{"formula": "tetragonal BiOBr", "case": "+0.8% biaxial strain in the (001) plane", "xc": "LDA", "hole effective mass (harmonic mean over directions) [m0]": 1.099}
{"formula": "MgS2", "sg": "R-3m, #166", "xc": "GW (G0W0 from PBE)", "theoretical VBM–CBM gap [eV]": 2.41}
{"formula": "Sc2Ge2Se5", "sg": "P-3m1, #164", "xc": "rev-vdW-DF2", "hole effective mass (harmonic mean over directions) [m0]": 0.680}
{"formula": "AlInGa2O6", "sg": "P-3m1, #164", "xc": "PBEsol", "hole effective mass (harmonic mean over directions) [m0]": 1.626}
{"formula": "monoclinic ZrO2", "sg": "P21/c, #14", "measured": "volume 11.74 Å³/atom (diffraction)", "xc": "MACE-MPA-0 (machine-learned potential)", "average volume per atom [Å³ per atom]": 12.3}
{"formula": "ordered In0.5Ga0.5Te", "sg": "P3m1, #156", "xc": "PET-OMAD-S+D3(BJ) (machine-learned potential)", "formation energy per atom [eV atom⁻¹]": -0.22}
{"formula": "Al2InN3", "sg": "I4/mmm, #139", "xc": "LDA", "average volume per atom [Å³ per atom]": 9.8}
{"formula": "InAl2As3", "sg": "Cmc21, #36", "xc": "PET-OMat-S (machine-learned potential)", "average volume per atom [Å³ per atom]": 25.3}
{"formula": "PtCo5Si3", "sg": "Amm2, #38", "case": "on the lattice of PtPd5Si3", "xc": "PBEsol", "total magnetic moment per atom [Bohr magnetons per atom]": 0.56}
{"formula": "rutile-type FeF2", "measured": "Debye temperature 298 K (powder, bulk sample, from Mössbauer data, Mössbauer spectroscopy)", "xc": "PET-OMat-S (machine-learned potential)", "GH [GPa]": 33.15, "E_VRH [GPa]": 88.91, "Poisson's ratio (Voigt–Reuss–Hill average)": 0.341, "polycrystalline longitudinal sound velocity [km/s]": 5.815, "transverse elastic wave velocity in the polycrystal [km/s]": 2.858, "ΘD (elastic) [K]": 408.5}
{"formula": "Sc5Ga2N7", "sg": "C2/m", "xc": "PET-OMAD-S (machine-learned potential)", "remark": "without LO-TO splitting", "highest phonon wavenumber at q = 0 (without LO–TO splitting) [1/cm]": 667}
{"formula": "ordered Cd0.5Zn0.5O", "sg": "R-3m, #166", "xc": "r²SCAN", "average volume per atom [Å³ per atom]": 11.3}
{"formula": "CdZn5Sb4", "sg": "P-42m", "xc": "BLYP", "remark": "doubtful: it includes the strain energy of another functional's geometry", "formation energy per atom [eV atom⁻¹]": 0.20}
{"formula": "TiO2(B)", "case": "-0.75% uniaxial strain along [010]", "measured": "TiO2 (C2/m): a = 12.197, b = 3.754, c = 6.535 Å (on the paper's own axes); unstrained TiO2 (TiO2(B), monoclinic, C2/m): density 3.73 g/cm³", "xc": "PBEsol", "cell parameter a [Å]": 12.22, "b [Å]": 3.706, "unit cell dimension c [Å]": 6.549, "theoretical density [g/cm3]": 3.743, "mean distance to the closest neighbouring atom [Å]": 1.849, "shortest Ti nearest-neighbour distance [Å]": 1.768}
{"formula": "AuCu3-type YIn3", "sg": "Pm-3m, #221", "xc": "PBE", "remark": "doubtful", "mean Fermi velocity ⟨vF⟩ [10⁵ m/s]": 6.723}
{"formula": "NaLiSb2F12", "sg": "R-3m, #166", "xc": "PBEsol", "conduction-band effective mass [m0]": 0.95}
{"formula": "Sn3SSe2", "sg": "Immm", "xc": "PET-OMAD-S (machine-learned potential)", "average volume per atom [Å³ per atom]": 25.4}
{"formula": "AuCu5Sn6", "sg": "C2/m, #12", "case": "+1.5% biaxial strain in the (010) plane", "xc": "PET-OMat-S (machine-learned potential)", "strain energy [meV per atom]": 3.026, "average in-plane stress (tensile positive) [GPa]": 1.488}
{"formula": "Ca3P2", "sg": "P-3m1, #164", "case": "+1% uniaxial strain along [11-20]", "xc": "PBEsol", "lowest optical-branch frequency at the BZ center (negative for an imaginary mode) [1/cm]": 145.3, "average ε∞": 8.062, "n∞ (orientational average)": 2.839}
{"formula": "NiAl2", "sg": "P-3m1, #164", "xc": "PBEsol", "formation energy per atom [eV atom⁻¹]": -0.31}
{"formula": "GeSn2N4", "sg": "Pm", "xc": "PBE", "remark": "doubtful: the gap is so narrow that the bands may be inverted", "hole effective mass (harmonic mean over directions) [m0]": 1.514}
{"formula": "Sr6SiGeO2", "sg": "Pmma, #51", "case": "Pmma order with 67% unlike pairs", "xc": "PBE", "remark": "doubtful: the gap is so narrow that the bands may be inverted", "conduction-band effective mass [m0]": 0.10}
{"formula": "Cd2SeTe", "sg": "P3m1", "case": "+3% biaxial strain in the (0001) plane", "xc": "HSE06", "theoretical VBM–CBM gap [eV]": 0.88}
{"formula": "BaPd2P2", "sg": "I4/mmm, #139", "case": "started as I4/mmm", "xc": "MACE-MPA-0 (machine-learned potential)", "average volume per atom [Å³ per atom]": 19.3}